Simulation summary

Formula  Symmetry  System  Theory  Remark  Result  expt.
β-zirconium monosilicide(010) surface  -  5.0-Å-thick slab  DFT-PBEsol  -  E$_{vac}$ − E$_{F}$ 3.36 eV  -
CdI2-type hafnium diselenide  -  2D sheet, 2 layers thick  rVV10  -  ionization energy 5.52 eV  -
InAl$_{3}$PAs$_{2}$Sb  Amm2, orthorhombic  neutral Sb antisite on the P site (Sb$_{P}$), 32-atom simulation cell, with respect to the elemental phases  PET-OMat-S (machine-learned potential)  -  E$_{f}$ 1.08 eV  -
tungsten(111) surface  -  4.6-Å-thick slab  RPBE  doubtful: it includes the strain energy of another functional's geometry  surface energy 3.42 J m-2  W (Im-3m): mean surface energy 2.9 J/m² (crystal-vapor)
NbTaTe$_{8}$  P422, tetragonal  neutral vacant Nb site (Va$_{Nb}$), 40-atom simulation cell, with respect to the elemental phases  DFT-PBEsol  -  E$_{f}$ 2.26 eV  -
Ga$_{4}$As$_{3}$P  P$\bar{4}$3m, cubic  -  HSE06@PBE  -  theoretical energy gap 1.21 eV  Ga4As3P (alloy, F-43m): band gap 1.72 eV (film, photoluminescence)
BiY$_{8}$Sb$_{3}$S$_{6}$  P$\bar{6}$m2, hexagonal  -  revPBE  doubtful: it includes the strain energy of another functional's geometry  E$_{form}$ -1.47 eV/atom  -
SnHfS$_{4}$  I$\bar{4}$m2, tetragonal  -  DFT-PBEsol  -  atomic volume 25.7 Å³/atom  -